First-principles data

rock-salt lead selenide, -0.8% axial strain in the [110] direction
functional: GFN1-xTB (tight binding)
volume: 25.9 Å³ per atom
measured: unstrained PbSe (Fm-3m): volume = 28.71 Å³/atom (diffraction)